Calculations on BeAlCrSe4 in Imma with GGA-PBEsol yield a volume of 18.8 Å^3/atom.
In the lab, MnB4 (C2/m) shows a volume of 7.33 Å³/atom (diffraction). Calculations on MnB4 in Immm, no. 71 with r²SCAN yield a volume of 7.3 Å^3/atom.
With r²SCAN, we obtain for ZnAl2Zr7N11 in Pm a volume of 12.3 Å^3/atom.
Calculations on TiNbO4 in Pnc2, no. 30 with r2SCAN+U yield a volume of 11.3 Å^3/atom.
With r2SCAN+rVV10, we obtain for Os3O8Br2 in I4/mmm, no. 139 a volume of 15.9 Å^3/atom.
Calculations on ZnGe7As2 in I-4m2, no. 119 with r²SCAN yield a volume of 22.8 Å^3/atom.
In experiments on GaN (P63mc), the volume is 11.52 Å³/atom (diffraction). With HSE, we obtain for β-GaN a volume of 11.4 Å^3/atom.
Calculations on Zn2Ga10SiAs2Te13 in P1 with r2SCAN+rVV10 yield a volume of 29.1 Å^3/atom.
Calculations on ZnAlON in Pmc21, no. 26 with r²SCAN yield a volume of 11.0 Å^3/atom.
With r²SCAN, we obtain for SrCdO2 in Pnma, no. 62 a volume of 15.1 Å^3/atom.
Calculations on SrBe4TcO7 in P63mc with r2SCANh yield a volume of 8.9 Å^3/atom.
Calculations on CrZrSbO6 in P-31c, no. 163 with r2SCAN+U yield a volume of 11.4 Å^3/atom.
With r²SCAN, we obtain for BaCd2Sb2 in P-3m1, no. 164 a volume of 32.8 Å^3/atom.
Calculations on Li2HfAs2 in P-3m1 with r2SCAN+rVV10 yield a volume of 18.1 Å^3/atom.
Experimentally, NaCuO2 (C2/m) has a volume of 11.45 Å³/atom (diffraction). Calculations on NaCuO2 in Pnma with r2SCAN+U yield a volume of 11.3 Å^3/atom.
Calculations on Ag5Mn4Ga5CrTe15 in Cm with r²SCAN yield a volume of 30.9 Å^3/atom.